Calculated properties

Formula, Space group, System, Functional, Remark, Result, experimental value
monoclinic tungsten(VI) oxide, P21/c, +1% biaxial strain in the (010) plane, PBEsol, -, volume 13.9 Å³ per atom, unstrained WO3 (P21/c): volume 13.24 Å³/atom (diffraction)
tetragonal lithium potassium tungstate, I-4, -, WC, doubtful, hole mass (harmonic mean over directions) 6.088 m_e, -
monoclinic Ta3Nb2VAs3P3, C2, +1.5% uniaxial strain along [001], r²SCAN, -, longest distance from As to its first shell of neighbours 2.640 Å; mean transverse strain -0.360 %, -
orthorhombic YZn2Ga, Cmcm, -, PBEsol, -, energy of formation -0.49 eV per atom, -